Calculated properties

Task: estimate the DFT (r2SCAN) result for MnPd4Au4 [I4/mmm].
Answer: maximum atomic magnetic moment μ_max 4.27 μB, magnetisation μ_0M 0.37 T, absolute value of the spin polarization at E_F 12 % and ferromagnetic stabilization energy relative to the lowest competing magnetic order 37 meV per magnetic atom

Task: estimate the DFT (r2SCAN) result for NaSr3IrO6 [R-3c, rhombohedral] (remark: the magnetic order is undecided).
Answer: maximum atomic magnetic moment μ_max 0.84 μB, magnetisation μ_0M 0.15 T, absolute value of the spin polarization at E_F 100 % and ferromagnetic stabilization energy relative to the lowest competing magnetic order -3 meV per magnetic atom

Task: estimate the r²SCAN+rVV10 result for AuCrTe4 [P2/m].
Answer: maximum atomic magnetic moment μ_max 3.13 μB, magnetisation μ_0M 0.00 T, absolute value of the spin polarization at E_F 0.00 % and ferromagnetic stabilization energy relative to the lowest competing magnetic order -53 meV per magnetic atom

Task: estimate the DFT (r2SCAN) result for Mn3Co4Ga [I4/mmm, tetragonal].
Answer: maximum atomic magnetic moment μ_max 3.12 μB, magnetisation μ_0M 1.55 T and absolute value of the spin polarization at E_F 72 %

Q: What does r²SCAN+U give for SrV4O9 [P4/n, tetragonal] (remark: the magnetic order is undecided)?
A: The maximum atomic magnetic moment μ_max is 0.70 μB, the magnetisation μ_0M is 0.00 T and the ferromagnetic stabilization energy relative to the lowest competing magnetic order is -3 meV per magnetic atom.

Task: estimate the DFT (r2SCAN) result for HfZnAl [Imma, orthorhombic] (remark: the magnetic order is undecided).
Answer: maximum atomic magnetic moment μ_max 0.21 μB, magnetisation μ_0M 0.00 T, absolute value of the spin polarization at E_F 0.00 % and ferromagnetic stabilization energy relative to the lowest competing magnetic order -3 meV per magnetic atom

Q: What does revTPSS give for Sc4CoNi2 [I4/mmm, tetragonal] (remark: the magnetic order is undecided)?
A: The maximum atomic magnetic moment μ_max is 0.63 μB, the magnetisation μ_0M is 0.03 T, the absolute value of the spin polarization at E_F is 4 % and the ferromagnetic stabilization energy relative to the lowest competing magnetic order is 0.0 meV per magnetic atom.

Q: What does r²SCAN+U give for NaMn3(CO3)4 [P-1] (remark: the magnetic order is undecided)?
A: The maximum atomic magnetic moment μ_max is 4.29 μB, the magnetisation μ_0M is 0.23 T and the ferromagnetic stabilization energy relative to the lowest competing magnetic order is -7 meV per magnetic atom.

Q: What does DFT (r2SCAN) give for Zr3Zn2O [P4_132, cubic] (remark: the magnetic order is undecided)?
A: The maximum atomic magnetic moment μ_max is 0.08 μB, the magnetisation μ_0M is 0.08 T, the absolute value of the spin polarization at E_F is 7 % and the ferromagnetic stabilization energy relative to the lowest competing magnetic order is 2 meV per magnetic atom.

Q: What does r²SCAN+rVV10 give for Au3TiTe4 [P2/m] (remark: the magnetic order is undecided)?
A: The maximum atomic magnetic moment μ_max is 0.58 μB, the magnetisation μ_0M is 0.04 T, the absolute value of the spin polarization at E_F is 29 % and the ferromagnetic stabilization energy relative to the lowest competing magnetic order is 2 meV per magnetic atom.

Q: What does DFT (r2SCAN) give for CoPd2Te2 [Ibam] (remark: the magnetic order is undecided)?
A: The maximum atomic magnetic moment μ_max is 0.43 μB, the magnetisation μ_0M is 0.00 T, the absolute value of the spin polarization at E_F is 0.00 % and the ferromagnetic stabilization energy relative to the lowest competing magnetic order is -1 meV per magnetic atom.

Q: What does r²SCAN+U give for Bi2FeGaO6 [P1, triclinic]?
A: The maximum atomic magnetic moment μ_max is 3.77 μB, the magnetisation μ_0M is 0.00 T and the ferromagnetic stabilization energy relative to the lowest competing magnetic order is -25 meV per magnetic atom.

Task: estimate the DFT (r2SCAN) result for Sr3Ag [Cmcm, orthorhombic] (remark: the magnetic order is undecided).
Answer: maximum atomic magnetic moment μ_max 0.02 μB, magnetisation μ_0M 0.01 T and absolute value of the spin polarization at E_F 4 %

Q: What does DFT (r2SCAN) give for FePt4 [I4/m]?
A: The maximum atomic magnetic moment μ_max is 3.46 μB, the magnetisation μ_0M is 0.75 T, the absolute value of the spin polarization at E_F is 58 % and the ferromagnetic stabilization energy relative to the lowest competing magnetic order is 73 meV per magnetic atom.

Task: estimate the r²SCAN+U result for MnTi2S6 [P-3m1, trigonal] (remark: the magnetic order is undecided).
Answer: maximum atomic magnetic moment μ_max 3.40 μB, magnetisation μ_0M 0.19 T and ferromagnetic stabilization energy relative to the lowest competing magnetic order 0.0 meV per magnetic atom

Q: What does DFT (r2SCAN) give for MgNi4O6 [Cmcm]?
A: The maximum atomic magnetic moment μ_max is 1.59 μB, the magnetisation μ_0M is 0.00 T, the absolute value of the spin polarization at E_F is 0.00 % and the ferromagnetic stabilization energy relative to the lowest competing magnetic order is -42 meV per magnetic atom.

Q: What does r²SCAN+U give for Bi2FeO6 [P312, trigonal]?
A: The maximum atomic magnetic moment μ_max is 3.90 μB, the magnetisation μ_0M is 0.42 T, the absolute value of the spin polarization at E_F is 41 % and the ferromagnetic stabilization energy relative to the lowest competing magnetic order is 10 meV per magnetic atom.

Q: What does DFT (r2SCAN) give for Sr2FeO4 [I4/mmm] (remark: the magnetic order is undecided)?
A: The maximum atomic magnetic moment μ_max is 3.14 μB, the magnetisation μ_0M is 0.49 T, the absolute value of the spin polarization at E_F is 35 % and the ferromagnetic stabilization energy relative to the lowest competing magnetic order is 1 meV per magnetic atom.
Experiment gives Sr2FeO4 (I4/mmm) an ordered moment of 3.5 μB (for Fe, the largest in a cycloid that falls to 1.9 μB, at 1.8 K, by neutron diffraction, on a powder).

Task: estimate the DFT (r2SCAN) result for Tb3Co2Ge3 [Cmcm] (remark: 4f moments left out).
Answer: maximum atomic magnetic moment μ_max 1.33 μB, magnetisation μ_0M 0.00 T, absolute value of the spin polarization at E_F 0.00 % and ferromagnetic stabilization energy relative to the lowest competing magnetic order -7 meV per magnetic atom

Task: estimate the DFT (r2SCAN) result for Y2Mn2O7 [Fd-3m] (remark: the magnetic order is undecided).
Answer: maximum atomic magnetic moment μ_max 2.59 μB, magnetisation μ_0M 0.58 T and ferromagnetic stabilization energy relative to the lowest competing magnetic order 1 meV per magnetic atom
Experimentally, it has a saturation moment per atom of 0.4818 μB (powder, 5 K, magnetization versus field).

Task: estimate the DFT (r2SCAN) result for GdVO4 [I41/a].
Answer: maximum atomic magnetic moment μ_max 6.89 μB, magnetisation μ_0M 0.00 T and ferromagnetic stabilization energy relative to the lowest competing magnetic order -1 meV per magnetic atom

Q: What does DFT (r2SCAN) give for VAu5 [C2/m, monoclinic]?
A: The maximum atomic magnetic moment μ_max is 2.48 μB, the magnetisation μ_0M is 0.00 T, the absolute value of the spin polarization at E_F is 0.00 % and the ferromagnetic stabilization energy relative to the lowest competing magnetic order is -56 meV per magnetic atom.

Q: What does r²SCAN+rVV10 give for GdPdSi3 [P2/m, monoclinic]?
A: The maximum atomic magnetic moment μ_max is 7.09 μB, the magnetisation μ_0M is 0.00 T, the absolute value of the spin polarization at E_F is 0.00 % and the ferromagnetic stabilization energy relative to the lowest competing magnetic order is -8 meV per magnetic atom.

Q: What does DFT (r2SCAN) give for Y2ZnSi [P2_1/m, monoclinic]?
A: The maximum atomic magnetic moment μ_max is 0.11 μB, the magnetisation μ_0M is 0.08 T and the absolute value of the spin polarization at E_F is 24 %.